Q: What does r2SCAN+D3(BJ) give for Al2Ga2P3As (P3m1)?
A: The calculated E_g is 1.70 eV.

Q: What does HSE06 give for Ba2AgIn4Al3 (P-4m2, #115)?
A: The calculated E_g is 0.00 eV.

Task: estimate the CAM-B3LYP result for Cd5Be3Se6Te2 (R3m, #160).
Answer: calculated E_g 3.29 eV

Task: estimate the r²SCAN result for KCN5O2 (P21/c, #14).
Answer: calculated E_g 3.07 eV

Q: What does PBEsol0 give for BaAg2SiSe2Te2 (Fmm2, #42) (uniaxial [001] strain of +2%)?
A: The calculated E_g is 1.92 eV.

Task: estimate the DD-r2SCANH result for CuCNS (P63mc) (-4.5% uniaxial strain along [11-20]).
Answer: calculated E_g 3.95 eV
Experimentally, unstrained CuCNS (P63mc) has a band gap of 3.6 eV.

Task: estimate the HSE06 result for In2Ge2O5 (P-3m1, #164).
Answer: calculated E_g 1.02 eV

Q: What does r2SCAN+rVV10 give for RuSe4 (C2/m, #12) (biaxially strained by -1.5% in the (001) plane)?
A: The calculated E_g is 0.00 eV.

Task: estimate the WC result for Zr3TiS8 (Cmmm, #65).
Answer: calculated E_g 0.20 eV

Task: estimate the rMS-RPBEl result for CaPdP (P63/mmc, #194) (biaxially strained by +1% in the (10-10) plane).
Answer: calculated E_g 0.00 eV

Q: What does TM give for Hf2TiTe6 (C2/m, #12)?
A: The calculated E_g is 0.00 eV.

Task: estimate the PBEsol result for AgSc2AsSe2 (I-4m2, #119).
Answer: calculated E_g 0.94 eV